DFT results

DD-r2SCANH with spin-orbit coupling gives BiGaSe₃ (space group Ama2) a calculated E_gap of 1.70 eV.
DFT (r2SCAN) predicts that Ni₁₂Zn₃GaN₃ (space group R-3m) has a calculated E_gap of 0.00 eV.
hybrid DFT (HSE06) predicts that WTeO₆ (space group R-3) has a calculated E_gap of 3.43 eV.
DD-RSH-CAM with spin-orbit coupling gives Mg₂PdO₄ (space group Imma) a calculated E_gap of 3.87 eV.
hybrid DFT (HSE06) gives La₂YMgO₅Cl (space group Pcca) a calculated E_gap of 4.80 eV.
hybrid DFT (HSE06) predicts that NaZnInS₃ (space group R3m) has a calculated E_gap of 3.08 eV.
DFT (r2SCAN) predicts that TiNbTc (space group P3m1) has a calculated E_gap of 0.00 eV.
r2SCANh gives beta-MgMoO4 (space group C2/m) a calculated E_gap of 5.04 eV. In the lab, MgMoO4 (C2/m) shows a band gap of 4.97 eV (single crystal, optical absorption edge).